{"formula": "EuF3", "sg": "Pnma", "lab value": "formation enthalpy -1584 kJ/mol", "xc": "optB86b-vdW", "energy of formation [eV per atom]": -3.80}
{"formula": "α-IrLi₂O₃", "sg": "C2/m", "xc": "r2SCAN+D4", "energy of formation [eV per atom]": -1.56}
{"formula": "yttrium molybdenum oxide (Y₂Mo₄O₁₅)", "sg": "P2₁/c", "lab value": "a = 6.811, b = 9.583, c = 10.512 Å (monoclinic, single crystal, 293 K, single-crystal X-ray diffraction, on the paper's own axes)", "xc": "LDA", "lattice constant a [Å]": 6.619, "lattice constant b [Å]": 9.523, "lattice constant c [Å]": 10.425, "cell angle β [degrees]": 105.72}
{"formula": "copper zinc tin sulfide (Cu₂ZnSnS₄)", "sg": "I4̄", "xc": "HSE06, corrected for spin-orbit coupling", "calculated band gap [eV]": 1.43}
{"formula": "calcium niobium oxide (CaNb₂O₆)", "sg": "Pbcn", "lab value": "static permittivity 22.8 (298 K, component 11, at 5-500 kHz)", "xc": "r2SCANh", "static permittivity": 18.4}
{"formula": "spinel Ge₃N₄", "lab value": "shear modulus 141 GPa (γ, spinel, nanoindentation)", "xc": "r2SCAN+D4", "isotropic shear modulus [GPa]": 185, "isotropic Young's modulus [GPa]": 446, "isotropic Poisson's ratio": 0.205, "elastic constant C11 [GPa]": 412, "elastic constant C12 [GPa]": 172, "elastic constant C13 [GPa]": 172}
{"formula": "cerium nitride (CeN)", "sg": "Fm3̄m", "lab value": "volume 15.73 Å³/atom (diffraction)", "xc": "BEEF-vdW", "volume [Å³ per atom]": 16.7}
{"formula": "Nd4InSbS9", "sg": "P43212", "lab value": "Nd4InSbS9 (tetragonal): band gap 2.12 eV", "xc": "RPBE", "remark": "4f levels left out", "calculated band gap [eV]": 2.31}